Computed values

According to PBEsol+DMFT, θ-MnN in I4/mmm has a long-time d-shell moment in the paramagnet (maximum over sites) of 3.710 μ_B and a largest instantaneous d-shell magnetic moment of 3.886 μ_B.
According to TM, ScHf2Zr2 in C2/m has an E_f of 0.1 eV per atom.
According to DFT-r2SCAN, Al5N2P2As in Imm2 has a lowest zone-centre optic mode frequency (negative when imaginary) of 96.13 1/cm.
According to DFT-PBEsol, BeZn4SeTe4 in Imm2 (remark: without LO-TO splitting) has a top zone-centre optical mode of 467 1/cm.
At the BLYP+SOC level, SrMgCu2Si2 in P-3m1 (remark: doubtful: it includes the strain energy of another functional's geometry) shows an E_f of -0.3 eV per atom.
At the LDA (VWN) level, NiCu3Al2 in Cmmm shows a density of states within about 0.2 eV of the Fermi energy of 0.365 states/eV per atom.
According to vdW-DF-cx, CaSnAs2 in I-42d (remark: doubtful: it relaxed to a cell whose proportions differ from the given one's by over 8%) has a mh* (harmonic average over directions) of 0.185 m_0.
According to DFT-r2SCAN, hexagonal VB2 (+3% uniaxial strain along [0001], other dimensions held) has a computed band-gap energy of 0.0 eV. In the lab, unstrained VB2 (P6/mmm) shows a band gap of 0 eV (a metal, no gap).
According to DFT-PBEsol, perovskite KMgF3 in Pm-3m (+3.38% shear strain between [001] and [110]) has a lowest zone-centre optic mode frequency (negative when imaginary) of 134.8 1/cm, a directionally averaged lattice thermal conductivity κL at 300 K of 5.944 W/m·K and an average κL at 300 K (isotopically pure) of 5.993 W/m·K. Experiment gives unstrained KMgF3 (Pm-3m) a thermal conductivity of 10 W/(m K) (295 K).
According to DD-RSH-CAM+SOC, Y2InCu3O6 in C2/m (at 12 GPa) has a computed direct band gap of 4.349 eV.
At the DFT-r2SCAN level, ScHfRuPt in F-43m shows an average volume per atom of 17 Å^3/atom.
According to DFT-r2SCAN, Nb2Pd3 in Immm (+3% uniaxial strain along [010]) has a lowest zone-centre optic mode frequency (negative when imaginary) of 78.52 1/cm.